Computed values

* IrCoPt (I4mm): r2SCAN meta-GGA lattice constant a 2.698 angstrom, lattice parameter c 11.18 angstrom
* InBP2 (R3m): DFT (PBEsol) single-crystal elastic constant C33 242.6 GPa, single-crystal elastic constant C44 32.16 GPa, Poisson's ratio (Voigt–Reuss–Hill average) 0.299, Vickers hardness H_V from an empirical formula 5.980 GPa, isotropic aggregate V_P 5.626 km/s, polycrystalline transverse sound velocity 3.011 km/s
* SnGe₃C₄ (#8): DFT (PBEsol) ΔE_f 0.73 eV per atom
* Ba₃ScSn₂O₉ (barium scandium tin oxide) (#164), substitutional S impurity at the O site (SO) (next to 2 Sn), 1 of 18 replaced: r2SCAN meta-GGA electronic DOS in a window of about ±0.4 eV centered on the Fermi energy 0.558 states/eV per atom
* intermetallic LiNbOsSn (#216): DFT (PBEsol) harmonic mean of the directional hole effective masses 0.486 mₑ, G_H 80.38 GPa, E_VRH 210.0 GPa, single-crystal elastic constant C11 252.4 GPa, single-crystal elastic constant C12 144.5 GPa
* intermetallic CaMn₂Bi₂ (#164), substitutional Ga impurity at the Mn site (GaMn), 1 of 12 replaced: LC-ωPBE total spin moment m_s of the cell 6 μB, max. atomic spin moment m_s 4.668 μB
* intermetallic Ti₅CuNi₂ (#139): DFT (PBEsol) G_H 27.34 GPa, E_VRH 77.26 GPa, highest Γ-point phonon frequency of the simulation cell 271.2 cm^-1, Poisson's ratio (Voigt–Reuss–Hill average) 0.413, isotropic aggregate V_P 5.426 km/s, polycrystalline transverse sound velocity 2.090 km/s
* (110)-oriented intermetallic ZrNi₅Al₄ surface (#123), 8.2 Å slab: EAM (force field) surface formation energy 1.28 J m⁻²
* intermetallic PtPdAgAl (#99), neutral Pt-on-Al antisite defect (PtAl), 32-atom supercell, referenced to the pure elements: HSE06 hybrid DFT (remark: doubtful: it includes the strain energy of another functional's geometry) defect formation enthalpy ΔH_f 2.37 eV
* intermetallic Sc₄IrCu₂Al (#166), substitutional Ag impurity at the Cu site (AgCu), 1 of 8 replaced: r²SCAN+SOC electronic DOS in a window of about ±0.4 eV centered on the Fermi energy 0.566 states/eV per atom
* (001)-oriented KHSe₃ surface (#2), 6.3 Å slab: HSE06 hybrid DFT computed band gap E_g 2.32 eV
* InGaSe₃ (indium gallium selenide) (#11): PBEsol+D3(BJ) computed maximum bandgap in the neighbourhood of the Fermi energy 0.401 eV, computed gap between the highest occupied and lowest unoccupied levels 0.401 eV
* TlInF₃ (thallium indium fluoride) (#139), (100) surface plane, 8.6 Å slab: r2SCAN meta-GGA surface formation energy 0.33 J m⁻²
* CdI₂ (cadmium iodide) (#166), nanosheet, 1 monolayer: rVV10 EA 4.16 eV
* monoclinic NaSbS2 (C2/c), (001) surface, 11.3 Å film: DFT-LDA computed smallest direct gap 0.781 eV; vs observed: NaSbS2 (alloy, Fm-3m): smallest direct gap = 2.0 eV (film, optical absorption)
* TiCrN₂ (titanium chromium nitride) (#164), substitutional Sn impurity at the Cr site (SnCr) (site 1 of 2), 1 of 12 replaced: TM (remark: not the ground state; doubtful: it includes the strain energy of another functional's geometry) energy of substitution 2.84 eV
* (010)-oriented intermetallic La₅IrGa₂ surface (#55), 18.1 Å slab: SOGGA workfunction 2.70 eV
* Sc₃Ru₃Ge₂Si (#189): OFR2 electronic DOS in a window of about ±0.4 eV centered on the Fermi energy 0.310 states/eV per atom
* Sr₂Fe₃O₃S₂ (#55), neutral O vacancy (VO) (3-fold site), 40-atom supercell: DFT (PBEsol) average outward displacement of the defect's nearest neighbors -0.088 angstrom, maximum host-atom displacement 0.141 angstrom
* LiBaGaP₂ (lithium barium gallium phosphide) (#12), (100) surface plane, 10.8 Å slab: vdW-DF-C09 valence band maximum below the vacuum level 2.98 eV
* SrAg₂GeS₄ (#23): evGW0@r²SCAN computed band gap E_g 1.51 eV; vs observed: SrAg2GeS4 (tetragonal): band gap = 1.73 eV
* Zr₃SnN (zirconium tin nitride) (#63), (100) surface plane, 6.9 Å slab: vdW-DF2 electronic DOS in a window of about ±0.2 eV centered on the Fermi energy 0.894 states/eV per atom
* Pt₂SSe₂Te (#4): r2SCAN meta-GGA electron band mass 0.63 mₑ
* Ru6Pt (C2/m): r2SCAN meta-GGA electronic DOS in a window of about ±0.2 eV centered on the Fermi energy 0.960 states/eV per atom
* (110)-oriented intermetallic RhPdZnGa surface (#99), 10.7 Å slab: DFT (PBEsol) workfunction 4.93 eV
* intermetallic Ti₂NbAl₉ (#71): r²SCAN+rVV10+SOC computed band gap E_g 0.00 eV
* V₅S₈ (vanadium sulfide) (#12), substitutional Ta impurity at the vanadium site (Ta_V) (site 2 of 3), 1 of 10 replaced: r2SCAN meta-GGA electronic DOS in a window of about ±0.4 eV centered on the Fermi energy 0.336 states/eV per atom, spin polarization near E_F 74.80 %, max. atomic spin moment m_s 1.972 μB
* CoSO₄ (#62), neutral O vacancy (VO) (1-fold site), 48-atom supercell: revPBE0 (remark: not the ground state) computed maximum bandgap in the neighbourhood of the Fermi energy 4.948 eV, computed gap between the highest occupied and lowest unoccupied levels 4.948 eV, total spin moment m_s of the cell 24 μB, max. atomic spin moment m_s 2.704 μB
* intermetallic MnZnGa₂ (#123): BEEF-vdW electronic DOS in a window of about ±0.4 eV centered on the Fermi energy 0.327 states/eV per atom, max. atomic spin moment m_s 2.955 μB
* ThCo₂P₂ (thorium cobalt phosphide) (#129), substitutional Sb impurity at the P site (SbP) (4-fold site), 1 of 12 replaced: vdW-DF2 energy of substitution 2.32 eV
* HfCo₄Ge₆ (hafnium cobalt germanide) (#121), substitutional Zn impurity at the Ge site (ZnGe) (site 1 of 2), 1 of 18 replaced: HSE06 hybrid DFT electronic DOS in a window of about ±0.4 eV centered on the Fermi energy 0.347 states/eV per atom
* (010)-oriented intermetallic Ti₄W surface (#11), 9.1 Å slab: r²SCAN+SOC workfunction 4.41 eV